Simulation summary

Within HSE06, YAg₂GaSi in Cmcm is found to have a formation energy of -0.42 eV/atom.
Within r2SCAN, Heusler Co₂MnGa in Fm3̄m (+1.5% uniaxial strain along [111]) is found to have a magnetic moment of 1.11 μB/atom. In experiments on unstrained Co2MnGa (L21, Fm-3m), the saturation moment per atom is 1.01 μB (spontaneous magnetisation at 4.2 or 5 K).
Within MACE-MPA-0 (machine-learned potential), Pb₅Se₃Te₂ in Immm (at 1 GPa) (remark: without LO-TO splitting) is found to have a highest zone-center phonon of 164 cm-1.
Ti₄PdAg in Cmmm was studied in PBEsol, where its formation energy equals -0.26 eV/atom.
Mo₂Cr₃Fe in R3̄m (at 12 GPa) was studied in r2SCAN (remark: without LO-TO splitting), where its highest zone-center phonon equals 412 cm-1.
Within r2SCAN, PbSi₃CGe₃ in R3m is found to have a volume of 20.6 Å³/atom.
Within HSE06, BiCuO₂ in P6₃/mmc is found to have a theoretical band gap of 1.51 eV.
Within HSE06, In4AsSb3 in Pmm2 (-1% biaxial strain in the (001) plane) is found to have a volume of 32.9 Å³/atom.
SrAg2Se2 in P-3m1 (on the lattice of SrAg2S2) was studied in r2SCAN, where its lowest optical phonon at the zone centre (negative if imaginary) equals 65.34 cm⁻¹.
Within MS1, AlSb in Pa-3 is found to have a volume of 27.1 Å³/atom. As measured, AlSb (F-43m) has a volume of 28.86 Å³/atom (diffraction).
Within HSE06, Au2Al2SSe3 in C2 is found to have a theoretical band gap of 2.72 eV.
Within PBEsol, NbAuAl in P6̄m2 is found to have a density of states within about 0.2 eV of the Fermi level of 0.636 states/eV per atom, a mean Fermi velocity of 2.882 10⁵ m/s, a Drude plasma energy (mean over directions) of 3.151 eV, a Drude plasma energy (in the basal plane) of 3.292 eV, a Drude plasma energy (along c) of 2.850 eV and a resistivity times mean free path, ρλ (mean over directions) of 15.85 10⁻¹⁶ Ω m².